Computed values

r2SCAN meta-GGA predicts that RuCoSrO₅ (space group No. 14) has a shear modulus of 59 GPa and a Young's modulus of 152 GPa.

r2SCAN meta-GGA predicts that half-Heusler LiZnAs (space group F-43m) has a shear modulus of 47 GPa and a Young's modulus of 112 GPa.

r2SCAN+rVV10 gives rock salt InAs a shear modulus of 34 GPa and a Young's modulus of 89 GPa. Experimentally, InAs (F-43m) has a shear modulus of 29.5 GPa (isotropic average of measured elastic constants) and a Young's modulus of 76 GPa (polycrystal).

r2SCAN meta-GGA predicts that Sn₄In₂NiY₂ (space group No. 65) has a shear modulus of 41 GPa and a Young's modulus of 102 GPa.

r2SCAN meta-GGA gives GaBiCa₂O₆ (space group No. 14) a shear modulus of 75 GPa and a Young's modulus of 193 GPa.

r2SCAN meta-GGA predicts that Hf24ZnGe15 (space group Imm2) has a shear modulus of 91 GPa and a Young's modulus of 225 GPa.

r2SCAN meta-GGA gives hP12-WB₂ (space group No. 194) a shear modulus of 239 GPa and a Young's modulus of 580 GPa.

r2SCAN meta-GGA predicts that Pb₇Rb₂₄AsF₄₈ (space group No. 1) has a shear modulus of 11 GPa and a Young's modulus of 28 GPa.

r2SCAN+rVV10 gives Y4InTe3 (space group Pm-3m) a shear modulus of 33 GPa and a Young's modulus of 85 GPa.

r2SCAN meta-GGA gives Hf₃Sr₂O₈ (space group No. 12) a shear modulus of 51 GPa and a Young's modulus of 134 GPa.

r2SCAN meta-GGA predicts that AlGa₂InO₆ (space group No. 15) has a shear modulus of 79 GPa and a Young's modulus of 207 GPa.

r2SCAN meta-GGA predicts that Al₂Nb₃ZrC₂ (space group No. 8) has a shear modulus of 109 GPa and a Young's modulus of 270 GPa.